When Ge1 Pt4 Si1 in P4mm is calculated with r²SCAN, the mass per unit volume is 15.75 g/cm³, the average nearest-neighbor distance ⟨dNN⟩ is 2.361 Å, the cell parameter a is 3.830 Å, the c lattice constant is 6.332 Å and the average distance from the Pt site to its first coordination shell is 2.765 Å.

When As1 Ba1 Ir1 O6 in P312 is calculated with HSE06, the mass per unit volume is 6.443 g/cm³, the average nearest-neighbor distance ⟨dNN⟩ is 1.947 Å, the cell parameter a is 5.082 Å, the c lattice constant is 5.767 Å and the average nearest-neighbor distance at the 6-coordinate Ir site is 1.949 Å.

When Au1 La1 O3 in R-3c is calculated with r²SCAN, the mass per unit volume is 9.175 g/cm³, the average nearest-neighbor distance ⟨dNN⟩ is 2.194 Å, the cell parameter a is 5.984 Å, the c lattice constant is 13.44 Å and the average nearest-neighbor distance at the 6-coordinate Au site is 2.148 Å.

We ran r²SCAN on Au1 Ga1 La1 Zn2 in I4mm and found that its mass per unit volume is 8.825 g/cm³, its average nearest-neighbor distance ⟨dNN⟩ is 2.701 Å, its cell parameter a is 4.329 Å, its c lattice constant is 10.77 Å and its average nearest-neighbor distance at the 18-coordinate La site is 3.466 Å.

We ran r²SCAN on Na2Te5 in C2/m and found that its mass per unit volume is 4.736 g/cm³, its average nearest-neighbor distance ⟨dNN⟩ is 2.966 Å, its cell parameter a is 9.965 Å, its cell length b is 8.788 Å, its c lattice constant is 5.906 Å and its lattice parameter β (conventional cell) is 112.0 degrees.

When CrB-type YGe in Cmcm is calculated with PBEsol, the mass per unit volume is 6.096 g/cm³, the average nearest-neighbor distance ⟨dNN⟩ is 2.794 Å, the cell parameter a is 4.247 Å, the cell length b is 10.61 Å, the c lattice constant is 3.905 Å and the average nearest-neighbor distance at the 2-coordinate Ge site is 2.649 Å. As measured, YGe (Cmcm) has a = 4.262, b = 10.694, c = 3.941 Å (powder, diffraction, on the paper's own axes).

When As3 Ga2 In2 N1 in Cm is calculated with r²SCAN, the mass per unit volume is 5.759 g/cm³, the average nearest-neighbor distance ⟨dNN⟩ is 2.268 Å, the cell parameter a is 12.90 Å, the cell length b is 3.976 Å, the c lattice constant is 6.933 Å and the lattice parameter β (conventional cell) is 99.67 degrees.

When Au2 Cu2 La1 in I4/mmm is calculated with PBEsol, the mass per unit volume is 11.42 g/cm³, the average nearest-neighbor distance ⟨dNN⟩ is 2.682 Å, the cell parameter a is 4.024 Å, the c lattice constant is 11.85 Å and the average nearest-neighbor distance at the 8-coordinate Cu site is 2.704 Å.

When Mg2In2Se5 in P-3m1 is calculated with r²SCAN+D3(BJ), the mass per unit volume is 4.881 g/cm³, the average nearest-neighbor distance ⟨dNN⟩ is 2.596 Å, the cell parameter a is 4.013 Å, the c lattice constant is 16.42 Å and the average nearest-neighbor distance at the 4-coordinate In site is 2.595 Å.

We ran r²SCAN on Br1 I3 Rb2 Sn1 in Immm and found that its mass per unit volume is 3.765 g/cm³, its average nearest-neighbor distance ⟨dNN⟩ is 3.206 Å, its cell parameter a is 5.774 Å, its cell length b is 6.118 Å, its c lattice constant is 18.73 Å and its average nearest-neighbor distance at the 9-coordinate Rb site is 4.038 Å.

We ran r²SCAN on Mo3 Ta1 Ti1 in I4mm and found that its mass per unit volume is 10.68 g/cm³, its average nearest-neighbor distance ⟨dNN⟩ is 2.718 Å, its cell parameter a is 3.176 Å, its c lattice constant is 15.93 Å and its average nearest-neighbor distance at the 8-coordinate Ti site is 2.766 Å.

When double perovskite Ba2ScNbO6 is calculated with r²SCAN, the mass per unit volume is 6.042 g/cm³, the average nearest-neighbor distance ⟨dNN⟩ is 2.195 Å, the cell parameter a is 8.238 Å and the average nearest-neighbor distance at the 5-coordinate Ba site is 2.913 Å. In the lab, Ba2ScNbO6 (Fm-3m) shows a = 8.234 Å (X-ray powder diffraction).